Simulation summary

| crystal | space group | case | theory | remark | result | measured |
|---|---|---|---|---|---|---|
| tetragonal zirconium(IV) oxide | No. 137 | - | SevenNet-l3i5 (machine-learned potential) | - | enthalpy of formation -3.3 eV/atom | ZrO2 (baddeleyite, P21/c): formation enthalpy = -1100.6 kJ/mol (298 K) |
| trigonal TiSiC2 | No. 156 | - | PBE | - | harmonic average of the effective mass of holes over crystal directions 0.397 m_0; Hill-averaged shear modulus GH 80.49 GPa; Young's modulus E in the Hill approximation 209.4 GPa; elastic stiffness coefficient c11 332.5 GPa; elastic stiffness coefficient c12 114.2 GPa | - |
| orthorhombic ditantalum pentoxide | No. 59 | biaxial ε∥ = -0.5%, (100) plane | PBEsol | - | first-shell O bond distance (max.) 2.186 angstrom; out-of-plane strain normal to (100) 0.365 % | - |
| GeS | - | sheet, -0.5% biaxial strain in its plane | PBE | - | ⟨dNN⟩ 2.424 angstrom; geometric thickness (center to center of the outermost atoms) 2.565 angstrom; shortest center-to-vertex distance in the S coordination polyhedron 2.424 angstrom; first-shell S bond distance (max.) 2.465 angstrom | - |
| orthorhombic IrPtSi2 | No. 31 | cell parameters taken from IrNiSi2 | SCAN | - | DOS within ~0.2 eV of EF 0.117 states/eV per atom | - |
| monoclinic ordered Sn0.5Ge0.25Si0.25 | No. 11 | - | LDA | - | atomic volume 26 A^3/atom | - |
| cubic CoPb2TeO6 | - | - | LAK | not the ground state | DOS within ~0.2 eV of EF 0.628 states/eV per atom; spin polarization around the Fermi energy -100 %; maximum atom-resolved spin moment 2.657 μB | CoPb2TeO6 (P21/c): ordered moment = 2.43 μB (for Co, at 5 K, by neutron diffraction, on a powder) |
| orthorhombic NaIO2F2 | No. 63 | biaxial ε∥ = +2.4%, (010) plane | PBEsol | - | atomic volume 16 A^3/atom | unstrained NaIO2F2 (Cmcm): volume = 15.43 Å³/atom (293 K, diffraction) |
| hexagonal PdCoNi2 | No. 187 | - | TPSS | - | DOS within ~0.2 eV of EF 1.202 states/eV per atom; average vF 2.840 10⁵ m/s; spin polarization around the Fermi energy -70.67 %; maximum atom-resolved spin moment 1.804 μB | - |
| orthorhombic hafnium(IV) silicate | No. 65 | - | GW (G0W0@PBE) | - | calculated lowest direct band-gap energy E_dir 3.666 eV | - |
| palmierite-type Ba3Nb2O8 | - | +4.5% uniaxial deformation along [1-100] | PBEsol | - | calculated energy band gap 4.4 eV | - |
| orthorhombic MnFe2Pt2Pd7 | No. 25 | - | PBEsol | - | net spin moment 1.1 Bohr magnetons per atom | - |